DFT results

cubic silver oxide was studied in HSE, where its theoretical Eg (direct) equals 1.14 eV. Experiment gives it a band gap of 1.4 eV.
Within r2SCANh, TaLuSr2O6 (I4/m, no. 87) is found to have a theoretical Eg (direct) of 5.19 eV, a ρ of 7.58 g/cm^3 and a formation energy with respect to competing phases of 10 meV atom⁻¹.
Within r²SCAN, Ga2Ru3Ge3 (P-4n2, no. 118) is found to have a theoretical Eg (direct) of 0.37 eV.
Within HSE, Cd2P3Cl (C2/c, no. 15) is found to have a theoretical Eg (direct) of 2.37 eV.
Within r2SCAN+rVV10, VCsBr3 (P63/mmc, no. 194) is found to have a theoretical Eg (direct) of 2.43 eV.
SnCsBrCl2 perovskite (P4/mmm, no. 123) was studied in HSEsol, where its theoretical Eg (direct) equals 0.70 eV, its theoretical E_gap with SO coupling equals 0.50 eV, its ρ equals 3.79 g/cm^3 and its formation energy with respect to competing phases equals 16 meV atom⁻¹. As measured, SnCsBrCl2 (alloy, Pm-3m) has a band gap of 2.42 eV (diffuse reflectance).
Pt4Se3Br2 (I-4m2) was studied in HSE, where its theoretical Eg (direct) equals 1.57 eV.
Al3Li3Te2O12 (R3, no. 146) was studied in HSE, where its theoretical Eg (direct) equals 4.26 eV.